C₈H₂₀Cl₄Se₂Sn (P2₁/c), at a pressure of 1 GPa
functional: rVV10
volume: 11.0 Å³/atom
experimental value: C8H20Cl4Se2Sn (P21/c) at ambient pressure: volume = 11.92 Å³/atom (120 K, diffraction)